Within PET-MAD-S 1.6 (machine-learned potential), MgLaYAl (F-43m) (remark: without LO-TO splitting) is found to have a top zone-centre optical mode of 211 cm⁻¹.
B2AsN (P-4m2) (at 2 GPa) was studied in GFN1-xTB (tight binding) (remark: without LO-TO splitting), where its top zone-centre optical mode equals 859 cm⁻¹.
Li3BiS4 (I-42m) was studied in r2SCAN (remark: without LO-TO splitting), where its top zone-centre optical mode equals 387 cm⁻¹.
Mn2Co3Al (Cmmm) was studied in HSE06 (remark: doubtful; without LO-TO splitting), where its top zone-centre optical mode equals 325 cm⁻¹.
Zn4OTe3 (P-43m) (-1.5% biaxial strain in the (001) plane) was studied in PET-OMAD-S (machine-learned potential) (remark: without LO-TO splitting), where its top zone-centre optical mode equals 355 cm⁻¹.
Rh5Pb3 (Cmmm) was studied in HSE06 (remark: without LO-TO splitting), where its top zone-centre optical mode equals 208 cm⁻¹.
BaCaCdSb2 (Cmc21) was studied in r2SCAN (remark: without LO-TO splitting), where its top zone-centre optical mode equals 214 cm⁻¹.
Within r2SCAN, Rb2LaBiTe4 (P2/m) (on the lattice of Cs2LaBiTe4) (remark: without LO-TO splitting) is found to have a top zone-centre optical mode of 135 cm⁻¹.
Within PET-MAD-S 1.6 (machine-learned potential), rock salt scandium monosulfide (Fm-3m) (-2.25% uniaxial strain along [001]) (remark: without LO-TO splitting) is found to have a top zone-centre optical mode of 373 cm⁻¹.
CaIrSi3 (I4mm) was studied in SevenNet-0 (machine-learned potential) (remark: without LO-TO splitting), where its top zone-centre optical mode equals 347 cm⁻¹.
SrCaRh4Sn4 (Cmmm) was studied in PBEsol (remark: without LO-TO splitting), where its top zone-centre optical mode equals 233 cm⁻¹.
As measured, unstrained KNbO3 (orthorhombic perovskite, Amm2) has a highest zone-centre phonon of 600 cm⁻¹ (ceramic, 300 K, Raman). orthorhombic potassium niobate (+3.38% shear strain between [001] and [100]) was studied in PBEsol (remark: without LO-TO splitting), where its top zone-centre optical mode equals 587 cm⁻¹.